AgCuO2 in P63/mmc, point defect Zn_Cu, 1/8 substitution; PBEsol+DMFT; largest lasting moment of a d shell in the paramagnet 0.601 μB; largest instantaneous moment of a d shell 0.993 μB
ZrTiSn in P-62m; DFT-HSE06 (remark: doubtful: it includes the strain energy of another functional's geometry); energy of formation -0.51 eV/atom
HfTi2Se6 in P-31m, sheet, 2-layer; HSE06+D3(BJ); calculated smallest direct gap 0.966 eV
ordered NbWS2.5Se1.5 in P1, point defect P_Se (site 1 of 3), 1/6 substitution; r2SCAN+rVV10; lattice constant a 3.305 Å; lattice constant b 5.729 Å; lattice constant c 12.94 Å; mean distance from the doped site to its 3 nearest neighbours 2.421 Å; change in volume per atom -0.265 %
chalcopyrite copper indium disulfide, point defect Bi_Cu, 1/8 substitution; r2SCAN+D3(BJ); calculated widest gap near the Fermi level 0.373 eV; calculated gap between filled and empty levels 0.373 eV; vs measured: undoped CuInS2 (I-42d): band gap = 1.55 eV (bulk)
Ge4Sb2Te5Se in Pm; DFT-HSE06 (remark: doubtful: it includes the strain energy of another functional's geometry); energy of formation -0.02 eV/atom
RuSn in Pm-3m, neutral point defect V_Sn, calculated in a cell of 32 atoms; DFT-HSE06; calculated gap between filled and empty levels 0.000 eV
SrCaY4O8 in F-43m; DFT-HSE06; volume 16.2 Å³/atom
La3AgAl3Ge2 in P31m, neutral point defect V_Al, calculated in a cell of 27 atoms; DFT-r2SCAN; mean outward shift of the defect site's first shell of neighbours 0.131 Å; largest shift of a host atom 0.226 Å
Ca3PClIBr in Pmmm; DFT-r2SCAN; calculated band gap 1.78 eV
MgHfPtZn in F-43m; DFT-r2SCAN; lattice constant a 6.463 Å
Ba2LaTaO6 in R-3, point defect Sn_La, 1/4 substitution; DFT-r2SCAN; lattice constant a 6.100 Å; lattice constant c 14.78 Å; mean distance from the doped site to its 6 nearest neighbours 2.281 Å; change in volume per atom -2.002 %
CaMnF6 in P312; DFT-PBEsol; largest spin moment on one atom 2.481 μB
SrMnTeO6(11-20) slab in P312, 10.2-Å-thick slab; HSE12; electron affinity 4.28 eV
Mg2AgInSe4(0 1 0) slab in Cm, 6.4-Å-thick slab; HISS; ionization energy 6.14 eV
La3Pt4Ge2 in C2/m, neutral point defect V_La (site 2 of 2), calculated in a cell of 27 atoms; BEEF-vdW; density of states within about 0.4 eV of the Fermi level 0.691 states/eV per atom
FePd4 in I4/m; DFT-PBEsol; lattice constant a 6.066 Å; lattice constant c 3.835 Å; density 11.33 g/cm³; mean distance to the nearest neighbour 2.694 Å; shortest distance between two atoms 2.692 Å
Ag3AsO4 in P-1, neutral O vacancy (site 2 of 4), 32-atom cell; TASK; calculated widest gap near the Fermi level 1.503 eV; calculated gap between filled and empty levels 1.503 eV; vs measured: undoped Ag3AsO4 (P-43n): band gap = 1.55 eV (powder, diffuse reflectance)
MnNiSe3(0001) slab in R-3, 10.5-Å-thick slab; rMS-RPBEl (remark: doubtful: it includes the strain energy of another functional's geometry); surface energy -0.22 J/m2
K2FeC4O4 in Fddd, neutral point defect C_i, 44-atom cell, chemical potentials of the pure elements; DFT-r2SCAN; defect formation energy 2.63 eV
Cd4S3Se in Cm; evGW@r2SCAN; calculated band gap 2.07 eV
Fr2NbSeBr5 in I4mm; DFT-PBEsol; mean electron mass 1.33 m_e
NbRh5In4(1 0 1) slab in P4/mmm, 11.9-Å-thick slab; DFT-r2SCAN; mean distance to the nearest neighbour 2.683 Å; distance between the film's outermost nuclei 11.68 Å; shortest distance between two atoms 2.489 Å
WRu2Zn(1 1 0) slab in P4/mmm, 4.3-Å-thick slab; vdW-DF3-opt1; work function 5.02 eV